First-principles data

MS0 run on orthorhombic Cs2CdS2 (space group #72) (remark: doubtful: it includes the strain energy of another functional's geometry) finished: ΔE_f = -1.1 eV/atom
PBEsol run on tetragonal Pd4Mg3Al (space group #123), ordered, space group P4/mmm, 33% unlike pairs (remark: doubtful) finished: energy per atom referenced to the Im-3m atomic arrangement = -7.389 meV/atom
SevenNet-l3i5 (machine-learned potential) run on monoclinic Ba3Ga4Si2 (space group #12) finished: bulk elastic modulus = 40 GPa
r²SCAN run on cubic HfPtNi4 (space group #216), +3.38% [001]/[110] shear strain finished: D(E) averaged from about 0.2 eV below to about 0.2 eV above E_F = 0.903 states/eV per atom, energy difference ΔE with respect to the unstrained lattice = 4.855 meV/atom, shearing stress = 3.752 GPa
r²SCAN run on CsCl-type indium monotelluride, at 1.5 GPa finished: cell volume per atom = 28 Å^3/atom; vs measured: InTe (Fm-3m) at ambient pressure: volume 29.22 Å³/atom (diffraction)
r2SCAN+D4 run on monoclinic C10H10Br6IN2P (space group #12), at 3 GPa finished: cell volume per atom = 14 Å^3/atom
optB88-vdW run on tetragonal K2BaIrO4 (space group #119), ε_biax = +2% in the (001) plane finished: largest local spin magnetic moment μ_spin = 1.520 μB
PBEsol run on monoclinic In8AlGaAs10 (space group #8), +1% [010] uniaxial strain finished: cell volume per atom = 27 Å^3/atom
DD-RSH-CAM run on rhombohedral Y2AsPO6 (space group #160), in the Sc2AsPO6 lattice finished: calculated VBM–CBM gap = 6.4 eV
PBEsol run on tetragonal PbZn4Te5 (space group #139) finished: reflectance (589 nm) = 55.17 %, real part of the complex refractive index at 589 nm = 4.702, extinction coefficient at 589 nm = 3.073, real part of the complex refractive index at 193 nm = 1.231, extinction coefficient at 193 nm = 2.070
r2SCAN+rVV10 run on monoclinic C6H8O2 (space group #15), at 2 GPa finished: calculated VBM–CBM gap = 2.6 eV
vdW-DF-C09 run on orthorhombic Zr2Cr2CN3 (space group #44), ferromagnetically ordered (remark: doubtful: it includes the strain energy of another functional's geometry) finished: ΔE_f = -1.1 eV/atom
PBEsol run on rhombohedral Li4NCl (space group #166), ε_biax = +1.5% in the (10-10) plane finished: a-axis length = 3.609 Å, unit-cell parameter c = 19.92 Å, mass density = 1.694 g/cc, average nearest-neighbor distance = 2.071 Å, minimum distance from Li to its nearest neighbors = 1.920 Å, longest Li bond length in the first coordination shell = 2.148 Å; vs measured: unstrained Li4NCl (R-3m): a = 3.662, c = 19.772 Å (powder)
r²SCAN run on Sn2Zn3Se3Te2 (space group R-3m) finished: D(E) averaged from about 0.2 eV below to about 0.2 eV above E_F = 0.133 states/eV per atom
LDA run on Y2FeO4 (space group I4/mmm) finished: net magnetization = 0.4 μ_B/atom
PBEsol run on orthorhombic MgNi2 (space group #62) finished: D(E) averaged from about 0.4 eV below to about 0.4 eV above E_F = 1.045 states/eV per atom, arithmetic mean of the Voigt and Reuss shear moduli = 59.43 GPa, Young's modulus (Voigt–Reuss–Hill average) = 154.5 GPa, ν_H = 0.300, speed of sound (longitudinal, polycrystalline) = 5.702 km/s, polycrystalline shear wave velocity = 3.047 km/s